Simulation summary

LiPt7 (Fm-3m) by AM05 => atomic volume 14.4 Å3/atom; vs measured: volume = 14.41 Å³/atom (diffraction)
MnGa2Se4 (manganese gallium selenide) (No. 121), biaxially strained by -1.6% in the (001) plane by PBE => atomic volume 25.1 Å3/atom; vs measured: unstrained MnGa2Se4 (I-4): volume = 24.76 Å³/atom (diffraction)
MnRhCd2 (No. 225) by MACE-MPA-0 (machine-learned potential) => atomic volume 17.3 Å3/atom
In3Ga2Sb5 (R3m), -3% biaxial strain in the (0001) plane by PBEsol => atomic volume 30.9 Å3/atom
HgSTe4 (Pmmn) by r²SCAN => atomic volume 33.0 Å3/atom
ordered In0.25Ga0.5Al0.25Sb (No. 25), biaxially strained by -1.5% in the (100) plane by SevenNet-0 (machine-learned potential) => atomic volume 31.3 Å3/atom
ordered In0.75Ga0.25Sb0.5P0.5 (No. 35), under 4 GPa pressure by r²SCAN => atomic volume 27.0 Å3/atom
ordered WS1.5Se0.5 (No. 25) by PBE+D3(BJ) => atomic volume 18.1 Å3/atom
V2Ti2CN3 (No. 25) by PBE => atomic volume 9.3 Å3/atom
BiGaS2Te (Imm2) by r²SCAN => atomic volume 33.2 Å3/atom
cubic PbTiO3 (Pm-3m) by r²SCAN => atomic volume 12.2 Å3/atom; vs measured: PbTiO3 (P4mm): volume = 12.63 Å³/atom (diffraction)
LuIn3 (No. 221) by PBEsol => atomic volume 23.2 Å3/atom; vs measured: volume = 23.59 Å³/atom (diffraction)
ZrSi3O8 (No. 5) by PBEsol => atomic volume 18.0 Å3/atom
Sr2Hg4TlIn (No. 166) by PBE => atomic volume 28.7 Å3/atom
KCrSe2 (No. 166) by PBE => atomic volume 23.9 Å3/atom
ordered Ge0.875Si0.125 (No. 38) by GFN1-xTB (tight binding) => atomic volume 24.0 Å3/atom
ordered ZrGe0.5Si0.5O4 (No. 82), +0.8% axial strain in the [100] direction by PET-OMat-S (machine-learned potential) => atomic volume 10.4 Å3/atom
B2NP (No. 187), under 2 GPa pressure by LDA => atomic volume 12.0 Å3/atom
TaPt3 (No. 221) by MACE-MPA-0 (machine-learned potential) => atomic volume 15.9 Å3/atom; vs measured: TaPt3 (Pmmn): volume = 15.39 Å³/atom (diffraction)
Na2MoO3 (C2/m) by r²SCAN => atomic volume 11.1 Å3/atom
K4PtNiH4 (No. 123), -2% axial strain in the [110] direction by PBE => atomic volume 20.4 Å3/atom
FeCoNi2 (No. 8), biaxially strained by +3% in the (001) plane by MEAM (force field) => atomic volume 11.6 Å3/atom
ordered ScIn0.5Al0.5O3 (No. 146), biaxially strained by -1% in the (0001) plane by PBE => atomic volume 11.2 Å3/atom
As4S4TeSe (Imm2), +1.5% uniaxial strain along [100] by rev-vdW-DF2 => atomic volume 27.3 Å3/atom